r²SCAN+rVV10 run on GaPtLi (space group P6₃/mmc, no. 194) finished: ΔHf = -0.70 eV per atom
LDA run on NbHf₃N₄ (space group P-6m2, no. 187) finished: ΔHf = -1.96 eV per atom
r²SCAN+rVV10 run on Zn₂CdO₃ (space group P3m1, no. 156) finished: ΔHf = -1.46 eV per atom
r2SCAN run on AlIn₄CuS₈ (space group P-42m, no. 111) finished: ΔHf = -0.82 eV per atom
PET-OMat-S (machine-learned potential) run on TaRb₃SeTe₃ (space group R3m, no. 160) finished: ΔHf = -0.88 eV per atom
PBEsol run on Ga₃InN₂As₂ (space group R3m, no. 160) finished: ΔHf = 0.05 eV per atom
RPA@r²SCAN run on InNi₂Ti (space group Fm-3m, no. 225) finished: ΔHf = -0.36 eV per atom; vs measured: formation enthalpy = -114 kJ/mol (298 K, direct reaction calorimetry)
RPA@r²SCAN run on Li6S2Se (space group I4/mmm) finished: ΔHf = -1.54 eV per atom
PBEsol+D3(BJ) run on Zn₂SiO₄ (space group I-42d, no. 122) (remark: doubtful: it includes the strain energy of another functional's geometry) finished: ΔHf = -2.08 eV per atom; vs measured: Zn2SiO4 (R-3): formation enthalpy = -1636.7 kJ/mol (298 K)
vdW-DF3-opt1 run on Al₂Sr₂Si₂PN₅ (space group P1, no. 1) (remark: doubtful: it includes the strain energy of another functional's geometry) finished: ΔHf = -1.26 eV per atom
PBEsol run on Pb₉GdLa₂ (space group P-3m1, no. 164) finished: ΔHf = -0.46 eV per atom
r2SCAN run on Zn₃CdS₃Se (space group P3m1, no. 156) finished: ΔHf = -0.89 eV per atom
RPA@r²SCAN run on Rh₃ZrB (space group Pm-3m, no. 221) finished: ΔHf = -0.74 eV per atom
r2SCAN run on IrCaGe₃ (space group I4mm, no. 107) finished: ΔHf = -0.53 eV per atom
LDA run on HgMgLiAs (space group F-43m, no. 216) finished: ΔHf = -0.44 eV per atom
RPA@r²SCAN run on NaAgS (space group F-43m) finished: ΔHf = -0.73 eV per atom